| Formula | Symmetry | Case | Theory | Remark | Result | measured |
|---|---|---|---|---|---|---|
| TiNi intermetallic | Pm-3m, #221 | constrained to the TiPt lattice | DFT-LDA | - | density of electronic states g(E) within roughly 0.2 eV on either side of the Fermi level 1.662 states/eV per atom; Fermi velocity averaged over the Fermi surface 2.905 10⁵ m/s; highest spin magnetic moment among all atomic sites 0.000 μ_B | - |
| Ga2PAs | Pmn21, #31 | +1.6% [010] uniaxial strain | DFT (PBE) | - | theoretical VBM–CBM gap 1.06 eV | unstrained Ga2PAs (alloy, F-43m): band gap 2.0 eV (300 K) |
| wurtzite HgTe | P63mc, #186 | - | r2SCAN meta-GGA | - | min. optical phonon freq. at Γ (imag. as negative) 20.84 cm^-1 | - |
| SbGa4AlN6 | P3m1 | on the lattice of YGa4AlN6 | DFT (PBE) | - | mean NN distance 1.981 Å; mean distance d_avg of the 4 nearest atoms from the Sb site 2.292 Å | - |
| cesium rubidium titanium chloride CsRbTiCl6 | F-43m, #216 | - | rSCAN | doubtful | average electron effective mass 2.66 m0 | - |
| vanadium tungsten molybdenum sulfide VWMoS6 | - | 2D sheet, constrained to the NbWMoS6 lattice | DFT-LDA | - | density of electronic states g(E) within roughly 0.2 eV on either side of the Fermi level 0.366 states/eV per atom | - |
| zirconium tantalum niobium nitride ZrTaNb4N6 | P3m1, #156 | - | DFT (PBE) | - | ΔE_f -1.11 eV/atom | - |
| PbBrI | R3m | +2.4% biaxial strain in the (0001) plane, other dimensions held | HSE06@PBE | - | theoretical VBM–CBM gap 3.17 eV | - |
| SrBiO2I | Cmcm, #63 | uniaxial [100] strain of -1.5%, laterally clamped | PBEsol+D3 | - | average electron effective mass 0.52 m0 | - |
| lithium thulium nickel oxide Li2TmNiO4 | P3121, #152 | - | PBE+U | - | mean atomic volume 11.6 Å^3/atom | - |
| NbMoS4 | R3m | - | optB88-vdW | - | ΔE_f -1.31 eV/atom | - |
| RhCo | R-3m | - | r2SCAN meta-GGA | - | mean atomic volume 12.7 Å^3/atom | - |
| cesium potassium cobalt fluoride Cs2KCo2F9 | P63/mmc, #194 | - | PBE+U | - | total magnetic moment per atom 0.57 μ_B/atom | - |
| Ga2TeSe | P-6m2, #187 | P-6m2 ordering, 30% unlike pairs | PBE0@PBE | - | theoretical VBM–CBM gap 1.35 eV | GaTe0.5Se0.5 (alloy, monoclinic, C2/m): band gap 1.8 eV (nanostructure, photoluminescence) |
| HfTaAl3C4 | P-6m2 | - | PET-OMat-S (machine-learned potential) | - | ΔE_f -0.43 eV/atom | - |
| rock-salt MgS | Fm-3m, #225 | - | DFT (PBEsol) | - | mean atomic volume 17.4 Å^3/atom | volume 17.61 Å³/atom (diffraction) |
| Si7C4Ge3 | Imm2, #44 | - | DFT (PBEsol) | - | cell parameter a 3.187 Å; b-axis length 25.10 Å; unit cell dimension c 4.825 Å; density ρ 3.981 g/cm³; mean NN distance 2.009 Å; minimum first-shell distance around C 1.901 Å | - |
| Ga3AsSb2 | Imm2, #44 | - | r2SCAN meta-GGA | - | theoretical VBM–CBM gap 0.31 eV | - |
| rhombohedral Bi | - | - | TPSS | doubtful: the k-mesh, or the interpolation on it, may be too coarse | density of electronic states g(E) within roughly 0.4 eV on either side of the Fermi level 0.203 states/eV per atom | - |
| Mg2SnSiO6 | R3 | on the lattice of Mg2GeSiO6 | MACE-MPA-0 (machine-learned potential) | without LO-TO splitting | highest Γ-point phonon frequency 744 cm^-1 | - |
| lithium scandium yttrium sulfide Li2ScYS4 | C2/m, #12 | - | HSE06 hybrid DFT | - | theoretical VBM–CBM gap 2.68 eV | - |
| cadmium magnesium chloride CdMgCl4 | I-4, #82 | - | HSE06@PBE | - | theoretical VBM–CBM gap 5.46 eV | - |
| Mn2Sb2O5 | P-3m1, #164 | - | DFT-LDA | - | total magnetic moment per atom 1.09 μ_B/atom | - |
| rutile-type NiF2 | - | - | DFT (PBEsol) | not the ground state; doubtful | bulk modulus K 132 GPa | bulk modulus 120.7 GPa (adiabatic) |
| beta-brass (CuZn) | Pm-3m, #221 | - | PET-OMAD-S (machine-learned potential) | - | mean atomic volume 12.3 Å^3/atom | volume 12.77 Å³/atom (diffraction) |
| Sc2GeSiO7 | C2/m, #12 | C2/m ordering, 0% unlike pairs | SevenNet-0+D3(BJ) (machine-learned potential) | - | ΔE_f -2.95 eV/atom | - |
| Sn3Si3N8 | Pm, #6 | (010) plane strained biaxially by -1.2% | r2SCAN meta-GGA | - | cell parameter a 8.103 Å; b-axis length 3.158 Å; unit cell dimension c 8.121 Å; density ρ 5.042 g/cm³; mean NN distance 1.805 Å; minimum first-shell distance around N 1.705 Å | - |
| Hf3TaSi8 | C222 | - | r2SCAN+rVV10 | - | theoretical VBM–CBM gap 0.00 eV | - |
| pyrite PtP2 | - | - | PET-OMAD-S (machine-learned potential) | - | G_VRH 98.80 GPa; isotropic Young's modulus in the Voigt–Reuss–Hill (VRH) scheme 248.6 GPa; elastic tensor component C11 359.8 GPa; elastic tensor component C12 77.03 GPa; elastic tensor component C44 77.47 GPa; isotropic Poisson ratio (VRH) 0.258 | - |
| YTaBr7Cl | P1 | +2.4% biaxial strain in the (100) plane | PBE+D3(BJ) | - | theoretical VBM–CBM gap 1.40 eV | - |
| AuSb3 | P4/mmm | - | optB88-vdW | doubtful: it includes the strain energy of another functional's geometry | ΔE_f 0.10 eV/atom | - |
| delta-WN | P-6m2, #187 | biaxially strained by +1.6% in the (0001) plane, cell otherwise fixed | DFT (PBEsol) | - | density of electronic states g(E) within roughly 0.2 eV on either side of the Fermi level 0.519 states/eV per atom; Fermi velocity averaged over the Fermi surface 6.966 10⁵ m/s; mean in-plane stress σ_∥ (positive = tensile) 13.06 GPa | - |